DFT results

EuNi₂As₂ (I4/mmm, tetragonal) by SevenNet-l3i5 (machine-learned potential) → mean atomic volume 17.1 Å³ per atom
CdS (P6₃mc, hexagonal) by DFT (LDA) → mean atomic volume 24.4 Å³ per atom [measured: CdS (F-43m): volume = 24.81 Å³/atom (diffraction)]
gamma-AlH₃, -4.5% biaxial strain in the (010) plane by PET-OMat-S+D3(BJ) (machine-learned potential) → mean atomic volume 8.7 Å³ per atom [measured: unstrained AlH3 (Pnnm): volume = 9.52 Å³/atom (293 K, diffraction)]
Pd₂Ni₂SiGe₃ (Pm, monoclinic), -1% biaxial strain in the (001) plane by DFT-PBEsol → mean atomic volume 14.1 Å³ per atom